First-principles data

crystal & symmetry & case & method & volume [Å³/atom] & experiment \\
\hline
wurtzite MgTe & P63mc & - & DFT (PBEsol) & 33 & volume = 32.42 Å³/atom (diffraction) \\
Rb$_2$InCuCl$_6$ & Fm-3m, cubic & under biaxial strain of -2.4% in the (001) plane & DFT (PBEsol) & 25 & - \\
cubic ZrO2 & Fm-3m & - & SCAN & 11 & volume = 11.34 Å³/atom (diffraction) \\
delta′-NbN & P63/mmc & - & revTPSS & 11 & volume = 10.55 Å³/atom (diffraction) \\